Benchmark for K2LiBO3 (C2)

### Volume
| source | value | notes |
|---|---|---|
| the RPA on the volume (on PBEsol's orbitals) | 13.59 Å³/atom | calculated |
| GGA-PBE | 14.12 Å³/atom | calculated |
| HSE | 13.71 Å³/atom | calculated |
| r²SCAN | 13.48 Å³/atom | calculated |
| measured | 13.66 Å³/atom | diffraction |

### Density
| source | value | notes |
|---|---|---|
| r²SCAN | 2.53 g/cm³ | calculated |
| HSE | 2.49 g/cm³ | calculated |
| GGA-PBE | 2.42 g/cm³ | calculated |
| measured | 2.42 g/cm³ | single crystal, directly measured density |